Crystal & Space group & Theory & Volume [Å³ per atom] & measured \\
\hline
KCdAs3O6 & P3 & DFT-r2SCAN & 17.2 & - \\
Ba2Ru2B2H & P-4m2 & DFT-PBEsol & 20.6 & - \\
KBiF4 & P4/mmm & r2SCAN+rVV10 & 16.1 & - \\
HgGa2Se2 & P-6m2 & r2SCAN+rVV10 & 26.3 & - \\
Na2MgSnTe4 & I-42m & r2SCAN+rVV10 & 30.6 & - \\
AgScS2 & P6_3mc & r2SCAN+rVV10 & 19.1 & - \\
RbI2 & P-1 & DFT-r2SCAN & 48.4 & - \\
ScPtCd & Cmcm & DFT-PBEsol & 18.4 & - \\
Rb2WMo2O10 & P2_12_12_1 & DFT-r2SCAN & 15.9 & - \\
Pb3O4 (trilead tetraoxide) & Pbam & DFT-r2SCAN & 17.0 & Pb3O4 (P42/mbc): volume = 18.20 Å³/atom (293 K, diffraction) \\
Rh2IrPt4Cu2 & C2/m & r2SCAN+rVV10 & 14.0 & - \\
TcSn2 & I4/m & DFT-r2SCAN & 20.0 & - \\
Na2Tl2SiSe4 & C2/c & r2SCAN+rVV10 & 27.3 & - \\
CaSn3Te4 & Pm-3m & DFT-r2SCAN & 32.4 & - \\
Ni6SnSe2 & I4mm & DFT-r2SCAN & 13.9 & - \\
HfSiTe (hafnium silicon telluride) & P4/nmm & DFT-r2SCAN & 22.9 & volume = 21.84 Å³/atom (diffraction) \\
Na2CrH2F8 & C2/m & r2SCAN+U & 10.8 & - \\
MgAu2O4 & P2/m & DFT-r2SCAN & 15.6 & - \\
BaAuTl2Bi & Cmcm & DFT-r2SCAN & 32.0 & - \\
K4CdBi2 & R-3m & r2SCAN+rVV10 & 45.8 & - \\
NaGe2N3 & Cmc2_1 & DFT-HSE06 & 12.2 & - \\
CaIn5N2 & P-3m1 & r2SCAN+rVV10 & 20.0 & - \\
IrBe3 & Pm-3n & DFT-r2SCAN & 9.9 & - \\
RbAsSe2 & P-1 & r2SCAN+rVV10 & 31.7 & RbAsSe2 (C2/c): volume = 32.94 Å³/atom (diffraction) \\